Simulation summary

r²SCAN run on W2IrPt (space group P4/mmm), (110) surface, 3.9 Å film finished: surface energy σ = 3.01 J/m²
r²SCAN+rVV10 run on NiPS (space group Pca2₁, No. 29) finished: electronic DOS in a window of about ±0.4 eV centered on the Fermi energy = 0.566 states/eV per atom
vdW-DF-cx run on K₂TaSnO₆ (space group Fm-3m, No. 225), Ge(Sn) defect, 1 in 4 (remark: doubtful: it includes the strain energy of another functional's geometry) finished: ΔE_sub = 0.50 eV
r²SCAN+D3(BJ) run on ordered Mg₀.₄Cd₀.₆Se (space group Cm, No. 8), Bi(Se) defect (site 1 of 5), 1 in 15 (remark: doubtful: it includes the strain energy of another functional's geometry) finished: ΔE_sub = 3.17 eV
GGA-PBEsol run on Y2ScCu3 (space group P4/mmm), (101) surface, 12.7 Å film finished: surface energy σ = 1.59 J/m²
HSE run on CoTeMoO₆ (space group P2₁2₁2, No. 18) (remark: not the ground state) finished: magnetization M = 0.33 Bohr magnetons per atom
LDA run on Sr2Ca2SiGe3N4 (space group Pm) finished: electronic DOS in a window of about ±0.4 eV centered on the Fermi energy = 0.189 states/eV per atom
r²SCAN run on Hf₃Pd₄Si₄ (space group Immm, No. 71), Ge(Si) defect (next to 6 Hf, 2 Pd and 1 Si), 25% Ge finished: electronic DOS in a window of about ±0.4 eV centered on the Fermi energy = 0.291 states/eV per atom
LDA run on Ba₃NF₃(010) surface (space group P2₁/m, No. 11), 6.0 Å film finished: calculated E_g = 1.14 eV
LDA run on YBiV₂O₈(100) surface (space group I-4m2, No. 119), 7.2 Å film finished: electron affinity χ = 4.42 eV
r²SCAN+D3(BJ)-ATM run on RbZn₂BO₃Br₂ (space group R32, No. 155) finished: calculated largest spacing between adjacent energy levels near the Fermi level = 4.237 eV, calculated E_LUMO − E_HOMO = 4.237 eV [expt.: optical gap 5.79 eV (UV absorption edge)]
GGA-PBEsol run on ordered CdS₀.₂Te₀.₈ (space group Cm, No. 8), Li(Cd) defect (site 1 of 5), 1 in 15 (remark: doubtful) finished: ΔE_sub = -0.24 eV
r²SCAN run on CuAl₂O₄ (space group Fd-3m, No. 227), Re(Al) defect, 1 in 8 finished: electronic DOS in a window of about ±0.4 eV centered on the Fermi energy = 0.316 states/eV per atom, spin polarization around the Fermi energy = -42.40 %, cell spin magnetic moment = 4.224 Bohr magnetons, max. atomic spin moment m_s = 1.327 Bohr magnetons
GGA-PBEsol run on Mg₂LaPd (space group Cmcm, No. 63), Pb(Mg) defect, 1 in 12 finished: electronic DOS in a window of about ±0.4 eV centered on the Fermi energy = 0.559 states/eV per atom
GGA-PBEsol run on Ba3ZrFe2O9 (space group P-3m1) finished: ΔH_f = -2.46 eV/atom
GGA-PBEsol run on C40 TaSi₂, Li(Si) defect, 5.56% Li finished: electronic DOS in a window of about ±0.4 eV centered on the Fermi energy = 0.277 states/eV per atom
MACE-MPA-0 (machine-learned potential) run on Fe₅PtPd₂Ni₂ (space group P4mm, No. 99) finished: arithmetic mean of the Voigt and Reuss shear moduli = 77.84 GPa, VRH Young's modulus = 203.7 GPa, single-crystal elastic constant C11 = 296.6 GPa, single-crystal elastic constant C12 = 75.09 GPa, single-crystal elastic constant C13 = 148.9 GPa, single-crystal elastic constant C33 = 259.5 GPa
HSE03 run on Ti₂SnN(11-20) surface (space group P6₃/mmc, No. 194), 4.7 Å film finished: work function φ = 3.43 eV
GGA-PBEsol run on Ru₄Pt(10-10) surface (space group P6₃/mmc, No. 194), 4.7 Å film finished: surface energy σ = 2.84 J/m²
r²SCAN run on Hf₅Fe₄Pd(101) surface (space group P4/mmm, No. 123), 6.0 Å film finished: average nearest-neighbor distance ⟨d_NN⟩ = 2.528 Å, vertical distance between the film's topmost and bottommost nuclei = 5.097 Å, minimum interatomic distance = 2.446 Å
HSE run on BiInO₃(010) surface (space group Pna2₁, No. 33), 5.6 Å film finished: surface energy σ = 0.52 J/m²
BLYP run on HfNiGe₂(100) surface (space group P4/nmm, No. 129), 9.5 Å film (remark: doubtful: it includes the strain energy of another functional's geometry) finished: surface energy σ = 0.99 J/m²
r²SCAN run on AgAl(0001) surface (space group P6₃/m, No. 176), 9.4 Å film finished: electronic DOS in a window of about ±0.2 eV centered on the Fermi energy = 0.290 states/eV per atom
r²SCAN+SOC run on tetragonal YC₂, La(Y) defect, 1 in 8 finished: electronic DOS in a window of about ±0.4 eV centered on the Fermi energy = 0.261 states/eV per atom